Computed values

When trigonal YAlBN3 (space group P3m1, #156) is calculated with r2SCAN+rVV10 (remark: without LO-TO splitting), the ω_max(Γ) is 1067 1/cm.
We ran GGA-PBE on PbGe2SiO8 (space group P2) (on the lattice of SnGe2SiO8) (remark: without LO-TO splitting) and found that its ω_max(Γ) is 836 1/cm.
We ran TPSS on rhombohedral ScInN2 (space group R-3m, #166) and found that its CBM effective mass is 0.69 m₀.
We ran GGA-PBE on monoclinic Ga5AlNSb5 (space group Cm, #8) and found that its calculated bandgap is 0.0 eV.
We ran r²SCAN on monoclinic GeSi5N8 (space group Pm, #6) and found that its volume per atom is 11 Å³ per atom.
We ran GGA-PBE on cadmium chromium sulfide thiospinel (+2.25% (001) biaxial strain) and found that its calculated bandgap is 0.6 eV. Measurements on unstrained CdCr2S4 (spinel, Fd-3m) find an optical gap of 1.57 eV (optical measurements).
We ran r²SCAN on trigonal Pt2Re2S7Se (space group P3m1, #156) and found that its magnetic moment per atom is 0.1 μ_B/atom.
When IrNi3 (space group R-3m) is calculated with GGA-PBE, the calculated bandgap is 0.0 eV.
When tetragonal NiAl7 (space group I4/mmm, #139) is calculated with r²SCAN, the DOS within ~0.2 eV of EF is 0.302 states/eV per atom.
We ran GGA-PBEsol on AuMn (space group Pm-3m) (remark: not the ground state) and found that its magnetic moment per atom is 2.0 μ_B/atom.
When orthorhombic BaSrTiSnO6 (space group Pmmm, #47) (at p = 5 GPa) is calculated with PET-OMat-S+D3(BJ) (machine-learned potential), the lowest ω_opt(Γ) (< 0 if imaginary) is -199.1 1/cm.
We ran r²SCAN on rhombohedral Hg6PAs3 (space group R-3m, #166) and found that its density of states at the Fermi level is 0.431 states/eV per atom.
When HfZrC2 (space group P4/mmm) is calculated with GGA-PBEsol, the ρ_calc is 9.777 g/cm3, the ⟨dNN⟩ is 2.319 Å, the cell parameter a is 3.280 Å, the lattice parameter c is 4.637 Å and the mean distance d_avg of the 6 nearest atoms from the Zr site is 2.319 Å.
When tetragonal K2TaNbO6 (space group P4/mmm, #123) (uniaxial [001] strain of +2.4%) is calculated with PET-OMat-S (machine-learned potential), the volume per atom is 13 Å³ per atom.
We ran GGA-PBE on monoclinic Sn4Ge3 (space group C2/m, #12) and found that its volume per atom is 26 Å³ per atom.
We ran GGA-PBE on body-centered cubic gold and found that its volume per atom is 18 Å³ per atom. Experimentally, Au (Fm-3m) has a volume of 16.88 Å³/atom (293 K, diffraction).
When hexagonal MoSeTe (space group P6_3mc, #186) (-0.5% (0001) biaxial strain) is calculated with GW (G0W0 from PBE), the calculated Eg (direct) is 1.614 eV.
We ran mBJ on ScInGa2O6 (space group R3) (+3% biaxial strain in the (0001) plane) and found that its calculated bandgap is 4.0 eV.
We ran LDA (VWN)+U on monoclinic CdNiCl4 (space group C2/m, #12) (uniaxial [010] strain of +2.4%) and found that its largest single-site spin moment (m_max) is 1.721 Bohr magnetons.
When pyrite-type platinum diantimonide (+1% (001) biaxial strain) is calculated with PET-OMat-S (machine-learned potential), the E(ε) − E(0) is 2.993 meV/atom and the direction-averaged in-plane stress σip (positive for tension) is 1.984 GPa.
We ran LDA (VWN) on tetragonal PdNi3 (space group P4/mmm, #123) (uniaxial [110] strain of -3.6%) and found that its DOS within ~0.2 eV of EF is 1.824 states/eV per atom, its electron spin polarization in an energy window around EF is -76.64 % and its largest single-site spin moment (m_max) is 0.700 Bohr magnetons.
When cubic lead hafnate (space group Pm-3m, #221) is calculated with GGA-PBE (remark: doubtful), the hole conductivity effective mass (directional harmonic mean) is 1.653 m₀.
We ran DFT-LDA on 4H-SiC (space group P63mc) (+1.5% biaxial strain in the (0001) plane, other dimensions held) and found that its E(ε) − E(0) is 8.376 meV/atom and its direction-averaged in-plane stress σip (positive for tension) is 8.885 GPa.
We ran r²SCAN on BaP2V2O8 (space group P-3) and found that its largest single-site spin moment (m_max) is 2.630 Bohr magnetons.
When monoclinic PdNi7 (space group C2/m, #12) is calculated with r²SCAN, the DOS within ~0.2 eV of EF is 1.208 states/eV per atom, the electron spin polarization in an energy window around EF is -77.38 % and the largest single-site spin moment (m_max) is 0.841 Bohr magnetons.
We ran PET-OMat-S (machine-learned potential) on rhombohedral RbLaS2 (space group R-3m, #166) (+2% (0001) biaxial strain) and found that its lowest ω_opt(Γ) (< 0 if imaginary) is 61.00 1/cm.
We ran RPBE on CuAu-ordered InGaSb2 (space group P-4m2) (+2% biaxial strain in the (001) plane) (remark: without LO-TO splitting) and found that its ω_max(Γ) is 186 1/cm.
When trigonal Fe3Co10Pd (space group P3m1, #156) is calculated with SevenNet-l3i5 (machine-learned potential) (remark: without LO-TO splitting), the ω_max(Γ) is 416 1/cm.
When orthorhombic Fe3CoPt3Ni5 (space group Pmm2, #25) is calculated with r²SCAN, the magnetic moment per atom is 1.3 μ_B/atom.
When monoclinic Mo4SeTe7 (space group Pm, #6) (-1.6% (001) biaxial strain) is calculated with HSE06@PBE, the calculated bandgap is 1.1 eV.
When monoclinic lithium metaborate (uniaxial [001] strain of -2.25%) is calculated with SevenNet-l3i5 (machine-learned potential) (remark: doubtful: it relaxed to a cell whose proportions differ from the given one's by over 8%), the volume per atom is 10 Å³ per atom. In experiments on unstrained LiBO2 (P21/c), the volume is 9.26 Å³/atom (diffraction).
When cubic VNiSi (space group F-43m, #216) ((111)-plane biaxial strain: +4.5%, cell clamped out of plane) is calculated with GGA-PBEsol (remark: doubtful), the E(ε) − E(0) is 63.61 meV/atom.